Calculated properties

Within r2SCAN meta-GGA, rhombohedral Sc4MnMgS8 (#160) is found to have an rms vibrational amplitude of sulfur in the c direction at 298 K of 0.099 Å and an rms thermal displacement of S atoms normal to the c axis at 298 K of 0.099 Å.
Within r2SCAN meta-GGA, orthorhombic Pd4Sr3Ge4 (#71) is found to have a resistivity ρ_a at T = 300 K of 28 micro-ohm cm, a b-axis resistivity at 300 K of 43 micro-ohm cm and a ρ_c(300 K) of 86 micro-ohm cm.
Within r²SCAN+U+rVV10, trigonal MnBr2 (#164) is found to have a ΔE_f of -1.3 eV per atom. In experiments on it, the formation enthalpy is -379 kJ/mol, or -1.31 eV/atom (trigonal, 298 K).
Within r²SCAN+U, monoclinic CoSO4·H2O (#15) is found to have an average volume per atom of 10 A^3/atom. In the lab, it shows a volume of 9.86 Å³/atom (diffraction).
Within r²SCAN+rVV10, hexagonal MgTe (#176) is found to have a one-dimensional rms displacement of Mg atoms at 0 K of 0.065 Å and a one-dimensional rms displacement of Te atoms at 0 K of 0.048 Å.
rhombohedral ZnSmPO (#166) was studied in r2SCAN meta-GGA (remark: without LO-TO splitting), where its ω_max(Γ) equals 450 cm^-1.
monoclinic Y3LaS6 (#11) (at T = 300 K) was studied in r2SCAN meta-GGA, where its ω at 50% κ_ph accumulation equals 49 cm^-1 and its ω at 90% κ_ph accumulation equals 123 cm^-1.
hexagonal LaTeF (#194) was studied in r2SCAN meta-GGA, where its rms vibrational amplitude of lanthanum in the c direction at 298 K equals 0.090 Å, its rms thermal displacement of La atoms normal to the c axis at 298 K equals 0.079 Å, its rms vibrational amplitude of tellurium in the c direction at 298 K equals 0.083 Å, its rms thermal displacement of Te atoms normal to the c axis at 298 K equals 0.094 Å, its rms vibrational amplitude of fluorine in the c direction at 298 K equals 0.108 Å and its rms thermal displacement of F atoms normal to the c axis at 298 K equals 0.097 Å.
Within r2SCAN meta-GGA, trigonal Yb2O2CN2 (#164) (at T = 300 K) is found to have a lattice thermal conductivity κ_L of an individual 100 nm crystallite along the a axis of 7.2 W/(m·K), an intragrain lattice thermal conductivity along b for a grain size of 100 nm of 7.2 W/(m·K) and an intragrain lattice thermal conductivity along c for a grain size of 100 nm of 3.4 W/(m·K).
Within r2SCAN meta-GGA, tetragonal MgCa2PN (#123) is found to have an average volume per atom of 19 A^3/atom.
tetragonal In8Ag4Sr (#139) was studied in r2SCAN meta-GGA, where its Drude plasma frequency equals 5.3 eV, its rms Fermi velocity equals 0.89 ×10⁶ m/s, its total DOS at the Fermi level (both spins) equals 0.31 per eV per atom, its EPC constant λ equals 0.55, its transport electron-phonon coupling constant equals 0.55 and its phonon energy ħω where cumulative λ_tr(ω) reaches λ_tr/2 equals 6.9 meV.
Within r²SCAN + SOC, holes in Ca6AlN5 (P63/mcm) (remark: The undoped crystal's own electrons and holes change the coefficient by 10 μV/K or more up to 10¹⁹ per cm³ at 900 K, and the second set's often at heavier doping and lower temperature too. Those values, of which some even have their sign reversed, hang on the gap, and on giving electrons and holes the same relaxation time. r2SCAN usually makes a gap too narrow. HSE06 gives these bands a gap of 1.50 eV) is found to have an absolute Seebeck coefficient S(T = 300 K) at doping level N = 1e+18 cm⁻³ of 653 μV/K, an absolute Seebeck coefficient S(T = 300 K) at doping level N = 1e+19 cm⁻³ of 455 μV/K, an absolute Seebeck coefficient S(T = 300 K) at doping level N = 1e+20 cm⁻³ of 261 μV/K and an absolute Seebeck coefficient S(T = 300 K) at doping level N = 1e+21 cm⁻³ of 94 μV/K.